Computed values

Ge3S2Se (#71); DFT (PBEsol); average volume per atom 19.9 Å3/atom
2H beta-GaSe; MACE-MPA-0 (machine-learned potential) (remark: doubtful: it includes the strain energy of another functional's geometry); E_form -0.60 eV atom⁻¹ [measured: GaSe (phase not stated): formation enthalpy -161.2 kJ/mol]
B32 LiZn; PBEsol+D3(BJ); density of states N(E) averaged over approximately EF ± 0.2 eV 0.293 states/eV per atom; average Fermi velocity 10.44 10⁵ m/s
In4AlPSb4 (#99); DFT (LDA); density of states N(E) averaged over approximately EF ± 0.2 eV 0.459 states/eV per atom
ReSSe (#186); PBE+D3(BJ); average volume per atom 17.8 Å3/atom
HfCl4 (#13); PBE+D3(BJ); E_form -1.95 eV atom⁻¹ [measured: formation enthalpy -2.055 eV/atom]
Sn2Pt2S4Te3Se, two-dimensional (2D) nanosheet, +4.5% uniaxial strain along a shortest lattice vector; DFT (PBEsol); in-plane lateral strain -1.083 %
SnSeTe, two-dimensional (2D) nanosheet, on the lattice of MoSeTe; DFT (LDA); density of states N(E) averaged over approximately EF ± 0.2 eV 0.368 states/eV per atom
RbYCr2O6 (#123), spins ferromagnetic; hybrid DFT (HSE06); maximum site-projected spin moment 1.814 μ_B
ZnCdTe2 (R3m), +2.25% biaxial strain in the (0001) plane; hybrid DFT (HSE06); theoretical minimum direct band gap 1.377 eV
hexagonal GeSb4Te7 (P-3m1), +2.25% shear strain between [11-20] and [0001]; rev-vdW-DF2; average distance from each atom to its closest neighbor 3.021 Å; shortest Sb–X distance (X in the first shell) 3.013 Å; distance from Sb to its farthest first-shell neighbor 3.200 Å
SnGeSe2, two-dimensional (2D) nanosheet, +4.5% biaxial strain in its plane; hybrid DFT (HSE06); valence band maximum below the vacuum level 5.55 eV
InGaPSb (#156); PET-OMat-S (machine-learned potential); E_form -0.13 eV atom⁻¹
NbO2 (#88); DFT (PBEsol); average volume per atom 11.5 Å3/atom
alpha-quartz SiO2 (P3121); non-SCC DFTB (tight binding); average volume per atom 12.3 Å3/atom [measured: volume 12.54 Å³/atom (diffraction)]
MgZnO2 (#156), +0.5% biaxial strain in the (0001) plane; HSE06@PBE; theoretical minimum direct band gap 3.294 eV [measured: MgZnO2 (alloy, P63mc): band gap 4.5 eV (film)]
Ca3Cu2O4Cl2 (#139), +1% biaxial strain in the (001) plane; DFT (PBE); average volume per atom 15.1 Å3/atom
CdI2-type NiO2; PBE+D3(BJ); theoretical minimum direct band gap 1.087 eV
CaZnAsI (#25); MACE-MPA-0 (machine-learned potential); average volume per atom 34.9 Å3/atom
Mo4SSe7 (#156); PET-MAD-S 1.6+D3(BJ) (machine-learned potential); average volume per atom 20.3 Å3/atom
2H delafossite CuGaO2; DFT (PBEsol); mass density 6.271 g/cc; average distance from each atom to its closest neighbor 1.882 Å; lattice constant a 2.974 Å; lattice parameter c 11.43 Å; average nearest-neighbor distance at the 6-coordinate Ga site 1.993 Å [measured: CuGaO2 (R-3m): density 6.034 g/cm³ (X-ray)]
Al3As2Bi (#156); PET-MAD-S 1.6 (machine-learned potential); lowest zone-center optical phonon frequency (negative if imaginary) 48.34 cm^-1
NbSi2C3 (#156); MACE-MPA-0 (machine-learned potential); shear modulus (VRH average) 76.80 GPa; E_Hill 199.4 GPa; C11 288.3 GPa; C12 111.7 GPa; C13 100.6 GPa; C33 281.1 GPa
MgCu2 (#139); DFT (PBE); E_form -0.06 eV atom⁻¹ [measured: MgCu2 (Fd-3m): formation enthalpy -34.79 kJ/mol (powder, solution calorimetry in liquid aluminium)]
CoPtNi (#156); revTPSS; theoretical Eg 0.00 eV
GeSnSeTe (#187); DFT (LDA); density of states N(E) averaged over approximately EF ± 0.2 eV 0.156 states/eV per atom
TaGeSi (#107); DFT (PBE) (remark: doubtful: differences from other cells or methods may come from unequal k-meshes, smearings or other settings); lowest zone-center optical phonon frequency (negative if imaginary) 174.3 cm^-1
Ni4Au5Sn3 (P3m1); SevenNet-0 (machine-learned potential) (remark: doubtful: it relaxed to a cell whose proportions differ from the given one's by over 8%); E_form -0.03 eV atom⁻¹
ZnSn2O5 (#63); DFT (PBEsol); E_form -1.66 eV atom⁻¹
AgCu5Cl6 (P3m1); DFT (LDA); B0 67 GPa
Ga4PAs3 (R3m); DFT (PBE); average volume per atom 23.0 Å3/atom
RuFe (#65), at 12 GPa; DFT (PBE); magnetic moment 1.52 Bohr magnetons per atom